Computed values

PBEsol predicts that InAl2N3 [No. 156] has an average volume per atom of 12.1 A^3/atom.
PBEsol predicts that purple plague (gold dialuminide) [No. 225] has an average volume per atom of 18.0 A^3/atom. When it is measured, the volume is 18.00 Å³/atom (diffraction).
PBEsol predicts that yttrium hypocarbide [No. 166] (at 3 gigapascals) has a lattice parameter along the a axis of 3.520 Å, a lattice parameter c of 17.89 Å, a crystallographic density Dx of 4.926 g/cm3, a mean NN distance of 2.432 Å, a min. C–1NN distance of 2.432 Å and a longest C–X distance (X = first-shell neighbor) of 2.432 Å. Experimentally, Y2C (R-3m) at ambient pressure has a = 3.625, c = 17.964 Å (diffraction).
HSE06@PBE gives dilithium oxide [No. 225] (+1.2% (111) biaxial strain) a computed smallest direct gap of 6.930 eV.
PBEsol predicts that rhombohedral tetraaluminium tricarbide has a minimum optical phonon frequency ω_min at the Γ point (imaginary modes negative) of 167.6 cm⁻¹, a mean clamped-ion dielectric constant of 8.105 and a n_avg (long-wavelength limit, mean over directions) of 2.847. Experiment gives it a refractive index of 2.7 (hexagonal, at 589 nm).
PBEsol gives Ta2RuAl [I4/mmm] (on the lattice of Ta2RuCu) a N(E) within ~0.2 eV of EF of 0.933 states/eV per atom, a Fermi-surface average of vF of 4.236 10⁵ m/s, a direction-averaged ωp of 6.238 eV, a bare in-plane plasma frequency ωp,ab of 5.681 eV, an ωp ∥ c of 7.225 eV and an orientationally averaged ρλ figure of merit of 6.738 10⁻¹⁶ Ω m².
PBE+D3 predicts that face-centered cubic gold has a N(E) within ~0.2 eV of EF of 0.284 states/eV per atom, a Fermi-surface average of vF of 13.42 10⁵ m/s, a direction-averaged ωp of 8.935 eV and an orientationally averaged ρλ figure of merit of 8.408 10⁻¹⁶ Ω m². Experimentally, it has a plasma energy of 9.02 eV (Drude fit to measurements, epsilon infinity taken as 1).
LAK gives LiO3Br [No. 160] a hole conductivity effective mass (directional harmonic mean) of 1.000 m_0.
PBE gives perovskite potassium zinc trifluoride [No. 221] an average volume per atom of 14.1 A^3/atom. In experiments on KZnF3 (Pm-3m), the volume is 13.29 Å³/atom (diffraction).
PET-OMAD-S (machine-learned potential) predicts that lime (CaO) (at 8 gigapascals) has an average volume per atom of 12.7 A^3/atom. Measurements on CaO (Fm-3m) at ambient pressure find a volume of 13.92 Å³/atom (300 K, diffraction).
PW91 gives alpha-GeTe [R3m] (-1% biaxial strain in the (0001) plane) a hole conductivity effective mass (directional harmonic mean) of 0.206 m_0, a strain energy of 1.611 meV/atom and an average in-plane stress (tensile positive) of -0.905 GPa. Measurements on GeTe (R3m) find a hole mass of 0.3 m_e (2e+20 carriers per cm³, density-of-states).
PBEsol predicts that rock-salt NbC [Fm-3m] has a N(E) within ~0.4 eV of EF of 0.359 states/eV per atom, a direction-averaged ωp of 7.567 eV and an orientationally averaged ρλ figure of merit of 7.099 10⁻¹⁶ Ω m².
PET-OMAD-S (machine-learned potential) predicts that CaCd3O4 [No. 221] has an average volume per atom of 13.1 A^3/atom.
GFN1-xTB (tight binding) predicts that alpha-elemental tin (-1% (001) biaxial strain) has an average volume per atom of 34.2 A^3/atom. Experimentally, unstrained Sn (Fd-3m) has a volume of 34.19 Å³/atom (diffraction).
PBEsol gives CsLiF2 [No. 123] (remark: doubtful: the cell and its end members may not have kept one structure) a mixing energy relative to LiF and CsF in the Fm-3m structure of 488.6 meV/atom.
HSE06@PBE gives SrCd2As2 [No. 164] a computed band-gap energy of 0.91 eV.
PBE gives NbTiMo2 [No. 225] an average volume per atom of 16.4 A^3/atom.
LDA gives AlBP2 [No. 115] (-0.75% (110) biaxial strain) (remark: without LO-TO splitting) a highest-frequency Γ mode without LO–TO splitting of 685 cm⁻¹.
PET-OMAD-S (machine-learned potential) predicts that LuTi3H8 [No. 221] has a VRH shear modulus G of 35.46 GPa, a Young's modulus (Voigt–Reuss–Hill average) of 95.09 GPa, a highest Γ-point phonon frequency of the simulation cell of 1303 cm⁻¹, a mixing energy relative to LuH2 and TiH2 in the Fm-3m structure of 55.83 meV/atom, a Poisson's ratio from the Hill-averaged bulk and shear moduli of 0.341 and a polycrystalline longitudinal sound velocity of 4.991 km/s.
PBEsol gives Heusler ScCu2In [Fm-3m] a C44 of 79.74 GPa, a Poisson's ratio from the Hill-averaged bulk and shear moduli of 0.300, a polycrystalline longitudinal sound velocity of 4.885 km/s, a transverse sound velocity vt of the polycrystalline aggregate of 2.612 km/s and a Debye temperature ΘD from the average sound velocity of 346.3 K.
r2SCAN predicts that CsCl-type IrAl (-1.5% (001) biaxial strain) has a computed band-gap energy of 0.00 eV.
PET-OMAD-S (machine-learned potential) gives D022 niobium trialuminide a VRH shear modulus G of 85.34 GPa, a Young's modulus (Voigt–Reuss–Hill average) of 205.1 GPa, a C11 of 211.2 GPa, a C12 of 104.9 GPa, a C13 of 35.80 GPa and a C33 of 256.2 GPa.
r2SCAN predicts that AgCuIn2 [No. 156] has a ΔEf of 0.15 eV atom⁻¹.
PET-OMAD-S (machine-learned potential) predicts that lithium fluoride [No. 225] (at 15 gigapascals) has a VRH shear modulus G of 80.12 GPa, a Young's modulus (Voigt–Reuss–Hill average) of 197.5 GPa, a C11 of 255.7 GPa, a C12 of 56.81 GPa, a C44 of 69.31 GPa and a Poisson's ratio from the Hill-averaged bulk and shear moduli of 0.233. Experiment gives LiF (Fm-3m) at ambient pressure a shear modulus of 45 GPa, a Young's modulus of 91 GPa and a Poisson's ratio of 0.225. Experiment gives LiF (NaCl type, Fm-3m) at ambient pressure a C11 of 113.97 GPa (single crystal, 298 K) and a C44 of 63.64 GPa (single crystal, 298 K). Experiment gives LiF (rock-salt, Fm-3m) at ambient pressure a C12 of 43.3 GPa.
LDA gives ZrScNi4Si4 [No. 65] a ΔEf of -0.89 eV atom⁻¹.
AM05 predicts that double perovskite barium magnesium tungstate [No. 225] has an average volume per atom of 13.2 A^3/atom. Experimentally, it has a volume of 13.35 Å³/atom (diffraction).
PBEsol gives γ-TiAl [P4/mmm] (1 + 1 superlattice) an average volume per atom of 15.8 A^3/atom.
SCAN gives caesium peroxide [No. 194] an average volume per atom of 25.1 A^3/atom. When CsO (Immm) is measured, the volume is 26.11 Å³/atom (diffraction).
GLLB-SC gives vacancy-ordered double perovskite cesium hexaiodotellurate(IV) (at 1.5 gigapascals) a computed smallest direct gap of 2.389 eV.
MACE-MPA-0 (machine-learned potential) predicts that TaWGe4 [P4/mmm] has a bulk modulus B0 of 168 GPa.
PBEsol gives Sc2NiPdSb2 [P-4m2] a VRH shear modulus G of 59.85 GPa, a Young's modulus (Voigt–Reuss–Hill average) of 152.6 GPa, a highest Γ-point phonon frequency of the simulation cell of 256.2 cm⁻¹, a mixing energy relative to ScNiSb and ScPdSb in the F-43m structure of 9.358 meV/atom, a Poisson's ratio from the Hill-averaged bulk and shear moduli of 0.275 and a polycrystalline longitudinal sound velocity of 5.230 km/s.
PBEsol gives NbTaMo2 [No. 225] (constrained to the NbWMo2 lattice) an electron-phonon resistivity at 300 K of 3.8 μΩ-cm.